TiV$_{3}$O$_{8}$ [Immm] by GGA-PBE => heat of formation -2.52 eV per atom
Ti$_{2}$TaNbRu$_{4}$ [P4/mmm] by PW91 => theoretical band gap 0.00 eV
TaNbP$_{2}$ [Imm2] by PET-MAD-S 1.6 (machine-learned potential) => average volume per atom 15.9 Å³/atom
Al$_{3}$In [I4/mmm], +2% equibiaxial strain in (001) by r2SCAN meta-GGA (remark: doubtful: the k-mesh, or the interpolation on it, may be too coarse) => E(ε) − E(0) 2.873 meV/atom, average of the two in-plane principal stresses (tension taken as positive) 1.507 GPa
tetragonal NbRu, -1.2% strain applied along the [110] axis by PET-OMat-S (machine-learned potential) => E(ε) − E(0) 0.880 meV/atom, uniaxial normal stress (compression negative) -1.460 GPa
HfSiN$_{2}$O [Cm] by MACE-MPA-0 (machine-learned potential) => VRH shear modulus G 58.71 GPa, polycrystalline Young's modulus (Hill) 146.3 GPa, Poisson's ratio from the Hill-averaged bulk and shear moduli 0.246, polycrystalline longitudinal sound velocity 5.473 km s⁻¹, isotropic aggregate V$_{S}$ 3.177 km s⁻¹, Debye temperature Θ$_{D}$ from the average sound velocity 432.4 K
Ta3C2 [P63/mmc] by GGA-PBE => density of states within about 0.2 eV of the Fermi energy 0.592 states/eV per atom
Mn$_{2}$Ru$_{3}$Si$_{3}$ [Pbam] by GGA-PBE => largest local spin magnetic moment μ$_{spin}$ 2.260 Bohr magnetons
CdHgZn$_{2}$S$_{4}$ [P3m1], -1% equibiaxial strain in (10$\bar{1}$0) by GGA-PBEsol => theoretical direct gap E$_{g}$,dir 0.736 eV
TmMn$_{4}$Al$_{8}$ [I4/mmm] by GGA-PBE => average volume per atom 15.0 Å³/atom
rutile WO$_{2}$ [P4$_{2}$/mnm], -0.8% equibiaxial strain in (001) by PET-MAD-S 1.6 (machine-learned potential) => average volume per atom 10.9 Å³/atom; vs observed: unstrained WO2 (P21/c): volume = 11.09 Å³/atom (diffraction)
Mg$_{2}$SnGeO$_{6}$ [R3] by rigid-ion Morse (force field) => bulk modulus B$_{0}$ 165 GPa
Ta3Ti2C3Si2 [R3m] by GGA-PBEsol => heat of formation -0.65 eV per atom
Co$_{2}$CuAl [P4/mmm] by WC => density of states within about 0.2 eV of the Fermi energy 1.257 states/eV per atom, spin polarisation near the Fermi level -72.79 %, largest local spin magnetic moment μ$_{spin}$ 0.661 Bohr magnetons
rocksalt ZrN [Fm$\bar{3}$m] by r2SCAN meta-GGA => average volume per atom 12.1 Å³/atom; vs observed: volume = 11.99 Å³/atom (diffraction)
Nb$_{4}$CN$_{3}$ [P$\bar{3}$m1] by GGA-PBEsol => average volume per atom 10.8 Å³/atom